First-principles data

Crystal; Space group; Case; Theory; Remark; Result; expt.
MoMnFeAl; F-43m; -; r²SCAN; -; "C44 143.2 GPa; Poisson's ratio (Voigt–Reuss–Hill average) 0.261; longitudinal sound velocity v_l (polycrystalline) 7.469 km/s; S-wave velocity of the polycrystalline material 4.251 km/s; Debye characteristic temperature from elastic data 609.5 K"; -
RbAlSbH; #160; -; PBEsol; -; average volume per atom 26.8 Å³ per atom; -
Ni3Si; Pm-3m; (311) surface, 7.3 Å film; HSE06; -; work function 4.66 eV; -
LaRhGe; #12; (110) facet, d_slab = 8.2 Å; r2SCAN+SOC; -; near-Fermi-level density of states (DOS, window half-width ≈ 0.2 eV) 0.809 states/eV per atom; -
M'-type YTaO4; -; Rh at the Ta position, 1/4 substitution; HSE06; doubtful; calculated largest E_g near the Fermi energy 1.719 eV; undoped YTaO4 (P2/c): band gap 5.1 eV (powder, absorption edge and luminescence excitation)
BaMgGa3; #119; (100) facet, d_slab = 11.3 Å; PBEsol; -; "average nearest-neighbor distance 2.811 Å; vertical distance between the film's topmost and bottommost nuclei 9.432 Å; minimum distance between any two atoms 2.570 Å"; -
BaNi2Ge; #194; (10-10) facet, d_slab = 3.6 Å; LDA; -; work function 2.88 eV; -
La4CuZn; #123; -; HSE12; -; calculated band gap E_g 0.00 eV; -
SnCl2; #12; neutral Sn vacancy (6-fold site), supercell of 27 atoms; PBE0-1/3; -; calculated energy of the lowest unoccupied state relative to the highest occupied state 3.306 eV; -
AgCuSb; #129; -; r²SCAN; -; calculated band gap E_g 0.00 eV; -
A15 Mo3Sn; -; W at the Sn position, 1/8 substitution; r²SCAN; -; near-Fermi-level density of states (DOS, window half-width ≈ 0.4 eV) 0.626 states/eV per atom; -
FeCo4Ni4; I4/mmm; -; EAM (force field); -; compression modulus 172 GPa; -
Sc3Rh2Ag; #123; -; PET-OMat-S (machine-learned potential); -; ΔH_f -0.77 eV atom⁻¹; -
Hf3RuZn2; #123; (110) facet, d_slab = 6.9 Å; PBEsol; -; surface energy 2.00 J m-2; -
Sc4BiSbS2; #15; -; r2SCAN+SOC; doubtful: it includes the strain energy of another functional's geometry; mixing energy relative to Sc2SbS and Sc2BiS in the Pmmn structure 1.575 meV per atom; -
YScTe; P4/nmm; (100) surface, 8.4 Å film; PBEsol; -; near-Fermi-level density of states (DOS, window half-width ≈ 0.2 eV) 1.032 states/eV per atom; -
Zr2PdAl2; P4/mbm; (100) surface, 9.7 Å film; HSE06; -; near-Fermi-level density of states (DOS, window half-width ≈ 0.2 eV) 0.345 states/eV per atom; -
In2SbBi; #122; neutral Bi vacancy, pure-element reservoirs, 32-atom supercell; mBEEF; doubtful: it includes the strain energy of another functional's geometry; defect formation enthalpy ΔH_f 2.50 eV; -
Ba3Sr3Ca8; P-1; neutral Ca vacancy (next to 4 Ba, 6 Ca and 2 Sr), 28-atom cell, from the pure elements; HSE06; doubtful: it includes the strain energy of another functional's geometry; defect formation enthalpy ΔH_f 1.04 eV; -
CaLa2O2; #139; (100) facet, d_slab = 8.2 Å; LDA; doubtful; near-Fermi-level density of states (DOS, window half-width ≈ 0.2 eV) 0.815 states/eV per atom; -
La6IrTe2; #189; -; optPBE-vdW; -; average volume per atom 31.2 Å³ per atom; -
Nb2W2S5Se3; #8; neutral Se vacancy (site 3 of 3), pure-element reservoirs, 24-atom supercell; rev-vdW-DF2; doubtful: it includes the strain energy of another functional's geometry; defect formation enthalpy ΔH_f 3.26 eV; -
CsAgS3; #15; (001) facet, d_slab = 10.3 Å; PBEsol; -; calculated smallest direct gap 1.529 eV; -
Cu2TeBr6; R-3; sheet, 1 layer; rVV10; -; hole effective mass m_h* harmonically averaged over directions 0.822 m0; -